Simulation summary

r2SCAN+rVV10 predicts that cobalt diphosphide in P21/c has a theoretical E_gap of 0.57 eV. In experiments on CoP2 (P21/c), the band gap is 0.34 eV (powder, temperature dependence of resistivity).
PBEsol gives Sc6Mg2C in Fm-3m a heat of formation of -0.20 eV atom⁻¹.